With DFT-PBEsol, we obtain for a (111)-oriented surface of fcc rhodium (8.7 Å thin film) an E$_{vac}$ − E$_{F}$ of 5.3 eV. In experiments on it, the work function is 5.4 eV (fcc, (111) face). With DFT (LDA), we obtain for a nanosheet of 3R-niobium disulfide (space group R3m) (3-layer slab) an E$_{vac}$ − E$_{F}$ of 6.5 eV. Calculations on Sn-site In (In$_{Sn}$) in a sheet of tin monoxide (SnO) (with 25% indium) with DFT-PBEsol yield an E$_{vac}$ − E$_{F}$ of 4.6 eV. Calculations on a sheet of ZrTe2 (space group P-3m1) (1 layer) with PBE+D3(BJ) yield an E$_{vac}$ − E$_{F}$ of 4.8 eV. Calculations on a (001)-oriented surface of Cr3 S4 (space group C2/m) (10.4 Å thin film) with DFT-PBE (remark: not the ground state) yield an E$_{vac}$ − E$_{F}$ of 4.8 eV. Calculations on a (110)-oriented surface of C49 zirconium disilicide (3.6 Å thin film) with DFT-PBEsol yield an E$_{vac}$ − E$_{F}$ of 3.2 eV. In experiments on ZrSi2 (Cmcm), the work function is 3.95 eV. Calculations on a (101)-oriented film of Ba122 (BaFe$_{2}$As$_{2}$) (~8 Å thick, outermost As replaced by P) with DFT-PBE (remark: doubtful: the cells may be in different spin or electronic states, so their differences needn't come from the stated change) yield an E$_{vac}$ − E$_{F}$ of 3.9 eV. With r2SCAN+rVV10, we obtain for a nanosheet of Ge1 Sb2 Se4 (space group R3m) (2-layer slab) (remark: doubtful) an E$_{vac}$ − E$_{F}$ of 4.6 eV. Calculations on a (100)-oriented surface of Ge2 Ni1 Ti1 (space group Pmn2$_{1}$) (7.7 Å thin film) with DFT-r2SCAN yield an E$_{vac}$ − E$_{F}$ of 4.4 eV. Calculations on a (11-20)-oriented surface of Cr1 Mn1 Te2 (space group R3m) (6.6 Å thin film) with DFT-PBE yield an E$_{vac}$ − E$_{F}$ of 4.7 eV. With DFT-PBEsol, we obtain for a (010)-oriented surface of Al1 B3 Cr1 (space group Cm) (5.9 Å thin film) (remark: doubtful) an E$_{vac}$ − E$_{F}$ of 4.3 eV. With DFT (LDA), we obtain for a (11-20)-oriented surface of Ni1 Pt1 Ru2 (space group P3m1) (6.7 Å thin film) an E$_{vac}$ − E$_{F}$ of 4.8 eV. With WC, we obtain for a (010)-oriented surface of MnP-type zirconium monotelluride (7.6 Å thin film) an E$_{vac}$ − E$_{F}$ of 3.9 eV. With DFT-r2SCAN, we obtain for the (100) surface of Th2CoN3 (space group Immm) (5.3 Å film) an E$_{vac}$ − E$_{F}$ of 3.7 eV. With DFT-PBE, we obtain for a (0001)-oriented surface of ordered W$_{0.25}$Mo$_{0.75}$ (space group R-3m) (3.7 Å thin film) an E$_{vac}$ − E$_{F}$ of 4.1 eV. With DFT-PBE, we obtain for a nanosheet of Nb1 Se4 W1 (space group Pmmn) (1L nanosheet) an E$_{vac}$ − E$_{F}$ of 5.4 eV.